Calculated properties

tetragonal Zr8Pt2AgAu in I4/mmm, under biaxial strain of -0.8% in the (100) plane by MACE-MPA-0 (machine-learned potential) => atomic volume 20.3 A^3/atom
Al4NSb3 in I-42m by MACE-MPA-0 (machine-learned potential) => atomic volume 23.4 A^3/atom
tetragonal ZnHfN2 in I-42d, under biaxial strain of +1.6% in the (001) plane by PET-MAD-S 1.6 (machine-learned potential) => atomic volume 13.5 A^3/atom
rhombohedral InGeTe3 in R-3 by LDA => bulk modulus K 29 GPa
monoclinic Ni2CuAl5 in Pm by MACE-MPA-0 (machine-learned potential) => lowest optical phonon frequency at Γ (imaginary shown as negative) 76.15 cm-1
K3Tl2InI6 in Cm by LDA (remark: doubtful: it includes the strain energy of another functional's geometry) => mixing enthalpy with respect to R3m KTlI2 and R3m KInI2 -0.012 meV per atom
Sc4Mn5RuSn2 in C2/m by r2SCAN+rVV10 (remark: doubtful: it includes the strain energy of another functional's geometry) => mixing enthalpy with respect to P-3m1 Sc2Ru3Sn and P-3m1 Sc2Mn3Sn -11.80 meV per atom
tetragonal Rb2SeCl4IBr in I4mm by PBEsol+D3(BJ) => atomic volume 28.3 A^3/atom
monoclinic Co2NiFe3 in C2/m by WC => net spin moment 1.95 μB/atom
rhombohedral KLaTl2I6 in R3 by GGA-PBEsol => bulk modulus K 11 GPa
triclinic Zn2SnSiSbAs3 in P1 by r²SCAN => calculated VBM–CBM gap 0.67 eV
Ag3CuAl2 in P3m1 by PET-OMAD-S (machine-learned potential) => Hill-averaged shear modulus GH 21.87 GPa, Hill Young's modulus EH 61.46 GPa, C11 158.7 GPa, C12 96.61 GPa, C13 70.52 GPa, C33 178.9 GPa
orthorhombic ZrTaSi2Te2 in Imma by r2SCAN+D3(BJ) => density of states within about 0.4 eV of the Fermi energy 0.297 states/eV per atom, highest zone-center phonon frequency of the computed cell 392.6 cm-1, mixing enthalpy with respect to P4/nmm TaSiTe and P4/nmm ZrSiTe 7.686 meV per atom
Na2N2C2SO in Pm by MACE-MPA-0+D3(BJ) (machine-learned potential) => lowest optical phonon frequency at Γ (imaginary shown as negative) 63.66 cm-1
GeSnS2Se2 in Cm by r2SCAN+D3(BJ) => atomic volume 23.0 A^3/atom
cubic Zr3TaN in Pm-3m by GGA-PBEsol (remark: without LO-TO splitting) => highest optical phonon frequency at Γ 536 cm-1
orthorhombic NbWMo2Se8 in Pmm2 by HSE06+D3(BJ) => atomic volume 19.2 A^3/atom
orthorhombic PbGe in Pmma, at the lattice parameters of SnGe by optB88-vdW => density of states within about 0.2 eV of the Fermi energy 0.250 states/eV per atom, mean carrier speed at the Fermi energy 5.314 10⁵ m/s
rhombohedral ordered Sn0.5Ge0.25Si0.25 in R3m by GFN1-xTB (tight binding) (remark: without LO-TO splitting) => highest optical phonon frequency at Γ 351 cm-1
triclinic calcium pyrovanadate in P-1, under biaxial strain of +2% in the (001) plane by LDA => calculated Eg^dir 2.775 eV; vs experiment: unstrained Ca2V2O7 (P-1): band gap 2.67 eV (powder, UV-visible absorption edge)
orthorhombic Sn3SeTe2 in Immm by GGA-PBEsol (remark: without LO-TO splitting) => highest optical phonon frequency at Γ 121 cm-1
trigonal TiMoSSe3 in P3m1, under biaxial strain of +1.6% in the (0001) plane by HISS (remark: doubtful) => calculated Eg^dir 1.345 eV
LaAgCuGa3 in P-6m2 by SCAN+rVV10 => density of states within about 0.2 eV of the Fermi energy 0.289 states/eV per atom
GeSn4C in Cm by GGA-PBEsol => lowest optical phonon frequency at Γ (imaginary shown as negative) 30.12 cm-1
orthorhombic VRh in Cmmm, under biaxial strain of +4.5% in the (100) plane by HISS (remark: without LO-TO splitting) => highest optical phonon frequency at Γ 353 cm-1
orthorhombic Eu2Fe4AsP3 in Amm2, at the lattice parameters of Eu2Pd4AsP3 by r²SCAN => largest local magnetic moment (spin contribution) 6.807 Bohr magnetons
baddeleyite-type NbNO in P2_1/c by DD-RSH-CAM => calculated VBM–CBM gap 2.93 eV; vs experiment: NbNO (P21/c): band gap 2.1 eV (film)
tetragonal HfZr2As4 in I-42d by r2SCAN+SOC => ΔEf -1.02 eV/atom
trigonal Fe2Ga3 in P-3m1 by GGA-PBEsol => ΔEf -0.17 eV/atom
rhombohedral PtNiGe2Si2 in R-3m, +2.4% uniaxial strain parallel to [0001] by r²SCAN => lowest optical phonon frequency at Γ (imaginary shown as negative) 54.90 cm-1
trigonal Ru2CuAl6 in P-3m1 by HSE => calculated VBM–CBM gap 0.00 eV
zircon-type lutetium orthovanadate, P = 6 GPa by GGA-PBEsol (remark: without LO-TO splitting) => highest optical phonon frequency at Γ 940 cm-1; vs experiment: LuVO4 (I41/amd) at ambient pressure: highest zone-centre phonon 900 cm⁻¹ (single crystal, polarized micro-Raman spectroscopy)